Simulation summary

* cubic PbHfO3 (Pm-3m): r2SCAN calculated minimum direct energy gap 2.91 eV, calculated fundamental gap including spin–orbit effects 2.51 eV [expt.: PbHfO3 (perovskite, Pbam): band gap 3.4 eV (optical measurement)]
* CsHgPu₂Cl₈ (P2/m): HSE06 calculated minimum direct energy gap 0.16 eV
* C₃H₄N₄ (P-1): r2SCAN+rVV10 calculated minimum direct energy gap 2.46 eV
* Gd₂W₂O₇ (I4₁/a): HSE06 calculated minimum direct energy gap 1.18 eV
* KCu₂(SeO₄)₂(OH)₂ (C2/m): HSE06 calculated minimum direct energy gap 1.53 eV
* MgH₄S₂Cl₂ (C2/m): HSE06 calculated minimum direct energy gap 4.85 eV, calculated fundamental gap including spin–orbit effects 4.85 eV
* MgZn₄Co₆O₁₆ (Cm): r2SCAN+U calculated minimum direct energy gap 0.70 eV
* ReO3-type CaHfF₆: HSE06 calculated minimum direct energy gap 9.52 eV, calculated fundamental gap including spin–orbit effects 9.52 eV, calculated direct gap E_g,dir with spin-orbit coupling included 9.52 eV
* LiF₃ (R-3m): HSE06 calculated minimum direct energy gap 4.06 eV, calculated fundamental gap including spin–orbit effects 4.02 eV
* PaIO₆ (R-3): HSE06 calculated minimum direct energy gap 4.30 eV, calculated fundamental gap including spin–orbit effects 4.06 eV, calculated direct gap E_g,dir with spin-orbit coupling included 4.21 eV
* pseudolyonsite (copper(II) orthovanadate): HSE06 calculated minimum direct energy gap 3.27 eV
* MnGe(SO4)3 (R3c): HSE06 calculated minimum direct energy gap 3.70 eV